crystal; space group; system; theory; remark; result; measured
In5B2AlP8; Pm; -; PBEsol; -; mean B–neighbor distance (4 nearest neighbors) 2.122 Å; -
GaAlAsSb; R3m; neutral As_{Ga} center, (0001) biaxial strain ε = +0.8% (indexed on the ordered crystal's axes), 28 atoms per cell; r²SCAN; doubtful; cell spin magnetic moment 0.000 μB; -
SrPd4Pt; Cmmm; -; PBE; -; formation energy per atom -0.42 eV per atom; -
(110)-oriented Mo5As4 surface; I4/m; film 20.3 angstroms in thickness; PBE; -; electronic density of states near the Fermi level (within about 0.2 eV) 0.516 states/eV per atom; -
CoNiGeSi3; -; thin (11-20)-oriented layer, roughly 8 angstroms thick; PBEsol; -; work function Φ 4.94 eV; -
Sn2PbSiGe4; Pm; -; PET-MAD-S 1.6 (machine-learned potential); -; "polycrystalline transverse sound velocity 2.254 km s⁻¹; Debye temperature ΘD from the average sound velocity 246.5 K"; -
Mo3WS4Se4; -; 2D slab; PBE; doubtful; ionisation energy 5.95 eV; -
C15 cerium dialuminide; -; Sn_{Al} center, 1 in every 16 substituted; PBEsol; doubtful; cell spin magnetic moment 6.043 μB; -
Se3S; Im-3m; -; rev-vdW-DF2; -; "electronic density of states near the Fermi level (within about 0.4 eV) 0.527 states/eV per atom; modulus of rigidity (Hill average) 18.34 GPa; polycrystalline Young's modulus (Hill) 50.91 GPa; polycrystalline Poisson's ratio ν (Hill average) 0.388"; -
sodium bromide; R-3m; neutral Na_{i} center, +1.5% biaxial strain in the (111) plane, 32-atom supercell; PBE; -; maximum atomic displacement in the host lattice 0.519 Å; -
LiSiNO; Pca21; (100) surface, 13.1 Å film; HSE06@PBE; -; ionisation energy 7.00 eV; -
(11-20)-oriented LiYS2 surface; R-3m; film 3.9 angstroms in thickness; HSE06@PBE; -; ionisation energy 6.34 eV; -
antifluorite dimagnesium germanide; -; neutral V_{Mg} center, periodic cell with 24 atoms; PBEsol; doubtful; "cell spin magnetic moment 0.211 μB; largest on-site spin moment 0.016 μB"; -
(010)-oriented Pb3Se2Te surface; P2_1/m; film 6.6 angstroms in thickness; HSE06@PBE; -; computed E_gap 0.95 eV; -
(11-20)-oriented wurtzite indium monoantimonide surface; P6_3mc; film 4.6 angstroms in thickness; PBEsol; -; ionisation energy 5.01 eV; InSb (F-43m): ionisation energy 4.8 eV (photoemission threshold)
TiMoS2Se2; P3m1; neutral S vacancy (site 2 of 4), 36-atom cell, from the pure elements; PBE+D3(BJ); -; formation enthalpy 3.58 eV; -
titanium(III) phosphide; Fm-3m; neutral V_{P} center, in the phosphorus-rich limit, using a cell of 32 atoms; r²SCAN; -; formation enthalpy 2.23 eV; -
BaZrAg2Sb4; P4mm; Sc_{Zr} center, 1 in every 4 substituted; PET-MAD-S 1.6 (machine-learned potential); -; substitution energy E_sub -0.48 eV; -
TaMo4; Fmmm; (010) surface, 4.5 Å film; LDA; -; work function Φ 4.77 eV; -
In2O3; Pbcn; (100) surface, 15.9 Å film; PBEsol; -; ionisation energy 5.89 eV; In2O3 (Ia-3): ionisation energy 8.15 eV
CsSnICl2; P4/mmm; -; PET-OMAD-S (machine-learned potential); -; formation energy per atom -1.34 eV per atom; -
Sn3Ge5; Pmc2_1; As_{Ge} center (site 4 of 5), As doping level: 5%; PBEsol; -; electronic density of states near the Fermi level (within about 0.4 eV) 0.139 states/eV per atom; -
Ag3Cl2Br; Immm; Mg_{Ag} center (site 1 of 2), 1 in every 15 substituted; PBE; -; substitution energy E_sub -1.96 eV; -
TiSnPtSe6; Cm; 2D slab, 1 ML; r²SCAN; doubtful: it includes the strain energy of another functional's geometry; formation energy per atom -0.67 eV per atom; -
B20 cobalt monogermanide; -; neutral V_{Ge} center, in the cobalt-rich limit, using a cell of 32 atoms; PBE; -; formation enthalpy 1.18 eV; -
MgCd2Zn2S5; R3m; P_{S} center (site 2 of 5), 1 in every 20 substituted; LDA; doubtful: the moment doesn't fit the electron count, so bands are partly filled on this k-mesh; "cell spin magnetic moment 0.781 μB; largest on-site spin moment 0.570 μB"; -
PtCdAl2; P-3m1; -; PET-OMAD-S (machine-learned potential); -; mean atomic volume 20.5 Å³ per atom; -
Na4H3F; P4/mmm; (110) surface, 9.5 Å film; PBEsol+D3(BJ); doubtful: it includes the strain energy of another functional's geometry; specific surface energy 0.47 J m-2; -
LuOBiS2; P4/nmm; sheet, 1 layer; r2SCAN+D3(BJ); -; effective mass of electrons 0.13 m_0; -
kagome iron monogermanide; -; -; LDA; -; net magnetic moment μ 0.63 μ_B/atom; FeGe (cubic B20, P213): saturation moment per atom 0.5 μB
rock-salt InN; Fm-3m; neutral In vacancy, 32-atom cell; PBEsol; doubtful; electronic density of states near the Fermi level (within about 0.4 eV) 0.378 states/eV per atom; -
(100)-oriented GeTiO4 surface; P-42_1m; film 6.8 angstroms in thickness; PBE; -; E_vac − E_CBM 5.65 eV; -